DFT results

Calculations on a (10-14)-oriented Cs4BaI5 surface [R-3m, #166] with r2SCAN yield a surface energy γ of 0.13 J/m2.

Calculations on MgSnP2 [I-42d] (temperature: 900, carriers: electrons, doping: 19) with r2SCAN's bands with HSE06's correction to the gap (with spin-orbit coupling) yield a theoretical band gap with SOC of 2.12 eV.

With HSE06, we obtain for luzonite-type In0.25Ga0.75N a theoretical min. direct gap of 2.16 eV, a theoretical band gap with SOC of 2.15 eV, a calculated density of 6.40 g/cm^3 and an energy relative to competing phases of 74 meV per atom. Experimentally, In0.25Ga0.75N (alloy, wurtzite, P63mc) has a band gap of 2.71 eV (film, spectroscopic ellipsometry). Experimentally, In0.25Ga0.75N (alloy, P63mc) has a band gap of 2.55 eV (film, 105 nm, 295 K, optical transmission).

Calculations on CaCo3V4O12 [Im-3] with r2SCAN (remark: the magnetic order is undecided) yield a magnetic moment of 0.35 Bohr magnetons per atom.